DFT results

When trigonal chromium molybdenum nitride CrMoN2 (P-3m1, no. 164) is calculated with rSCAN (remark: doubtful), the electronic DOS in a window of about ±0.2 eV centered on the Fermi energy is 0.652 states/eV per atom and the average electron speed at the Fermi level is 4.489 10⁵ m/s.

When tetragonal Fe2Co3Pt3 intermetallic (P4mm, no. 99) is calculated with DFT (PBEsol), the formation energy from the elements is -0.11 eV/atom.

When Sn2NP (R-3m) is calculated with rev-vdW-DF2, the calculated energy band gap is 0.00 eV.

We ran DFT (PBEsol) on L12 Ni3Mn and found that its formation energy from the elements is -0.09 eV/atom.

We ran DFT (PBEsol) on hexagonal hafnium gold germanide HfAuGe (P-62m, no. 189) (at 2 GPa) and found that its electronic DOS in a window of about ±0.2 eV centered on the Fermi energy is 0.597 states/eV per atom.

We ran DFT (PBEsol) on monoclinic yttrium scandium indium nitride YSc4InN6 (Cm, no. 8) ((100) biaxial strain, ε = +1%) and found that its average volume per atom is 12.1 Å³ per atom.

We ran PBE+D3 on trigonal Te (P3121) and found that its Hill shear modulus is 22.21 GPa, its VRH Young's modulus is 54.34 GPa, its single-crystal elastic constant C11 is 50.39 GPa, its single-crystal elastic constant C12 is 11.81 GPa, its single-crystal elastic constant C13 is 27.48 GPa and its single-crystal elastic constant C33 is 77.01 GPa. As measured, Te (P3121) has a shear modulus of 16.7 GPa (A8), a Young's modulus of 41 GPa, a C11 of 33 GPa, a C12 of 9 GPa (single crystal, 293 K, ultrasonic), a C13 of 25 GPa (single crystal, 295 K, sound velocity) and a C33 of 72 GPa.

When tetragonal ordered Ga0.5Al0.5Sb (P-4m2, no. 115) is calculated with PET-OMat-S+D3(BJ) (machine-learned potential), the average volume per atom is 29.0 Å³ per atom.